First-principles data

| crystal | symmetry | theory | result | expt. |
|---|---|---|---|---|
| (001) SrLa<sub>2</sub>Rh<sub>3</sub>Si<sub>3</sub> surface | Pmmn, #59 | r²SCAN+rVV10 | surface energy 0.53 J/m2 | - |
| rhombohedral lithium niobate | R3c, #161 | r²SCAN+rVV10 | volume 10.5 Å³/atom | volume 10.63 Å³/atom (293 K, diffraction) |
| inverse Heusler Fe<sub>2</sub>CoGe | - | r2SCAN | formation energy -0.10 eV/atom | - |
| Au deposited on strained Pd(100) (ε = +2%) at 330 K with a flux of 0.03 ML/s | - | VASP (PBE) | terrace barrier 0.644 eV; descent barrier 0.518 eV; log10 of the islands per cm² 12.73; seed left bare at 1 ML 3.32 %; atoms swapped into the seed 0.2 % | - |